- CdZnSe2 [P3m1, no. 156]: DFT (r2SCAN) shear modulus (Hill average) 20.34 GPa, Young's modulus (Hill average) 54.46 GPa, elastic constant C11 81.69 GPa, elastic constant C12 43.51 GPa, elastic constant C13 37.72 GPa
- Ag2HfMoO6 [R-3, no. 148]: PET-OMAD-S (machine-learned potential) shear modulus (Hill average) 63.77 GPa, Young's modulus (Hill average) 171.3 GPa, Poisson's ratio (Hill average) 0.343, longitudinal speed of sound in a polycrystal 5.721 km/s, transverse speed of sound in a polycrystal 2.798 km/s, elastic Debye temperature 409.3 K
- GeCSi2O8 [C2]: MACE-MPA-0 (machine-learned potential) shear modulus (Hill average) 41.55 GPa, Young's modulus (Hill average) 88.31 GPa, Poisson's ratio (Hill average) 0.063, longitudinal speed of sound in a polycrystal 5.472 km/s, transverse speed of sound in a polycrystal 3.738 km/s, elastic Debye temperature 522.4 K
- magnesium metasilicate [C2/m, no. 12]: MACE-MPA-0+D3(BJ) (machine-learned potential) shear modulus (Hill average) 66.50 GPa, Young's modulus (Hill average) 177.8 GPa [expt.: MgSiO3 (perovskite, Pnma): shear modulus = 175 GPa (298 K); MgSiO3 (phase not stated): Young's modulus = 90 GPa (ceramic)]
- hafnia [P4_2/nmc, no. 137]: DFT (r2SCAN) shear modulus (Hill average) 71.86 GPa, Young's modulus (Hill average) 193.4 GPa, elastic constant C11 410.2 GPa, elastic constant C12 254.0 GPa, elastic constant C13 70.52 GPa [expt.: HfO2 (P21/c): shear modulus = 109.2 GPa (powder, sonic resonance at room temperature); HfO2 (monoclinic, P21/c): Young's modulus = 240 GPa (298 K)]
- SiMo [Pm-3m, no. 221]: PET-OMat-S (machine-learned potential) shear modulus (Hill average) 60.27 GPa, Young's modulus (Hill average) 163.8 GPa, elastic constant C11 245.9 GPa, elastic constant C12 168.1 GPa, elastic constant C44 80.82 GPa, Poisson's ratio (Hill average) 0.359
- Li2TaSbO6 [R3]: vdW-DF-cx shear modulus (Hill average) 97.53 GPa, Young's modulus (Hill average) 235.1 GPa, elastic constant C11 243.0 GPa, elastic constant C12 48.83 GPa, elastic constant C13 89.33 GPa
- RbCdSb [P4/nmm], on the lattice of KCdSb: PET-OMAD-S (machine-learned potential) shear modulus (Hill average) 12.34 GPa, Young's modulus (Hill average) 32.69 GPa, elastic constant C11 54.86 GPa, elastic constant C12 15.68 GPa, elastic constant C13 22.48 GPa, elastic constant C33 48.28 GPa
- SrCaAsCl [Pmmm, no. 47]: rev-vdW-DF2 shear modulus (Hill average) 27.35 GPa, Young's modulus (Hill average) 66.45 GPa, Poisson's ratio (Hill average) 0.215, longitudinal speed of sound in a polycrystal 4.675 km/s, transverse speed of sound in a polycrystal 2.817 km/s, elastic Debye temperature 303.0 K
- Ti2TaNbN4 [R3m]: PET-OMAD-S (machine-learned potential) shear modulus (Hill average) 143.4 GPa, Young's modulus (Hill average) 368.3 GPa, elastic constant C11 458.9 GPa, elastic constant C12 156.2 GPa, elastic constant C13 228.8 GPa, elastic constant C33 409.8 GPa
- HfZn [Pm-3m, no. 221]: PET-OMat-S (machine-learned potential) shear modulus (Hill average) 42.03 GPa, Young's modulus (Hill average) 112.3 GPa, elastic constant C11 137.8 GPa, elastic constant C12 102.7 GPa, elastic constant C44 74.44 GPa, Poisson's ratio (Hill average) 0.336
- BeHg2S2Se [P3m1, no. 156]: MACE-MPA-0 (machine-learned potential) shear modulus (Hill average) 13.86 GPa, Young's modulus (Hill average) 38.17 GPa, elastic constant C11 61.75 GPa, elastic constant C12 38.45 GPa, elastic constant C13 39.25 GPa, elastic constant C33 132.0 GPa
- face-centered cubic platinum: MEAM (force field) shear modulus (Hill average) 66.23 GPa, Young's modulus (Hill average) 184.6 GPa, elastic constant C11 358.6 GPa, elastic constant C12 254.6 GPa, elastic constant C44 77.83 GPa, Poisson's ratio (Hill average) 0.394 [expt.: shear modulus = 63 GPa, Young's modulus = 173 GPa (293 K, 99.9% Pt), C11 = 346.7 GPa (single crystal, 300 K), C12 = 254 GPa (fcc), C44 = 77 GPa (fcc), Poisson's ratio = 0.39 (fcc, 293 K)]
- Na3BiSe4 [I-43m, no. 217]: DFT (PBEsol) shear modulus (Hill average) 3.77 GPa, Young's modulus (Hill average) 10.68 GPa, elastic constant C11 32.03 GPa, elastic constant C12 15.95 GPa, elastic constant C44 2.15 GPa, longitudinal speed of sound in a polycrystal 2.341 km/s
- quartz-type germania: SevenNet-0 (machine-learned potential) shear modulus (Hill average) 25.76 GPa, Young's modulus (Hill average) 62.05 GPa, elastic constant C11 55.60 GPa, elastic constant C12 15.99 GPa, elastic constant C13 22.11 GPa, elastic constant C33 95.04 GPa [expt.: C11 = 68.1 GPa (single crystal, Brillouin scattering), C12 = 22 GPa (single crystal, Brillouin scattering), C13 = 32 GPa (single crystal, Brillouin scattering), C33 = 118.8 GPa (single crystal, Brillouin scattering); GeO2 (amorphous): Young's modulus = 43 GPa; GeO2 (amorphous, vitreous): shear modulus = 18.1 GPa (298 K)]
- beta-Zr2N2S: DFT (PBE) shear modulus (Hill average) 72.63 GPa, Young's modulus (Hill average) 189.4 GPa, elastic constant C11 264.8 GPa, elastic constant C12 141.4 GPa, elastic constant C13 96.38 GPa